First-principles data

Au4VO4 (space group I-42m) / MACE-MPA-0 (machine-learned potential) / average volume per atom: 16.0 Å³ per atom
Ga2SeS, sheet, +1% uniaxial strain along a shortest lattice vector / PBE+D3(BJ) / strain energy: 0.727 meV atom⁻¹ / in-plane uniaxial stress (+ tensile, − compressive): 0.770 N/m
LaCuSbCl (space group #160) / WC (remark: doubtful: it includes the strain energy of another functional's geometry) / E_f: -0.57 eV per atom
Cu₂InGaO₄ (space group #164), pressurized to 3 GPa / DFT (PBEsol) (remark: without LO-TO splitting) / maximum zone-center phonon frequency (no LO-TO splitting): 743 1/cm
SnSi2 (space group I41/amd) / DFT-LDA / theoretical band-gap energy: 0.00 eV
hcp Ag (space group #194), biaxially strained by +0.75% in the (112̄0) plane / r2SCAN+D3(BJ) / density of states within about 0.2 eV of the Fermi energy: 0.277 states/eV per atom / avg. Fermi velocity vF: 13.85 10⁵ m/s
Li₄Ga₄SSe₇ (space group #156) / vdW-DF-cx / density of states within about 0.4 eV of the Fermi energy: 0.188 states/eV per atom
cubic SrTiO₃ (space group #221), pressurized to 2 GPa / DFT (PBEsol) (remark: without LO-TO splitting) / maximum zone-center phonon frequency (no LO-TO splitting): 545 1/cm [measured: SrTiO3 (cubic perovskite, Pm-3m) at ambient pressure: highest zone-centre phonon 546.1 cm⁻¹ (single crystal, 300 K, FTIR reflectivity)]
B2 CoAl / PET-OMAD-S (machine-learned potential) / average volume per atom: 11.2 Å³ per atom
ZrWMo₂Si₄ (space group #25) / PET-OMat-S (machine-learned potential) (remark: without LO-TO splitting) / maximum zone-center phonon frequency (no LO-TO splitting): 421 1/cm
HgMnTe₂ (space group #8) / MACE-MPA-0 (machine-learned potential) / VRH shear modulus G: 14.58 GPa / E_VRH: 39.29 GPa / highest Γ-point phonon frequency of the simulation cell: 171.9 1/cm / Poisson's ratio from the Hill-averaged bulk and shear moduli: 0.347 / polycrystalline longitudinal elastic wave velocity vl: 3.205 km/s / polycrystalline shear wave velocity: 1.551 km/s
CoMnO₃ (space group #148) / LDA (VWN) (remark: not the ground state) / density of states within about 0.2 eV of the Fermi energy: 1.119 states/eV per atom / spin polarisation of the electronic states near the Fermi level: -34.00 % / maximum local spin moment: 2.429 μB